Simulation summary

When Ca₂P₂O₇ in #12 is calculated with DFT-PBEsol, the volume is 13 Å³/atom. Experiment gives Ca2P2O7 (P41) a volume of 12.27 Å³/atom (diffraction). When HfPdNiAl in #187 is calculated with TM, the volume is 15 Å³/atom. When dry ice (CO₂) is calculated with optB88-vdW, the volume is 14 Å³/atom. Experimentally, it has a volume of 14.82 Å³/atom (150 K, diffraction). We ran rev-vdW-DF2 on WNb₂S₄Se₂ in #156 (+3% equibiaxial strain in (0001)) and found that its volume is 21 Å³/atom.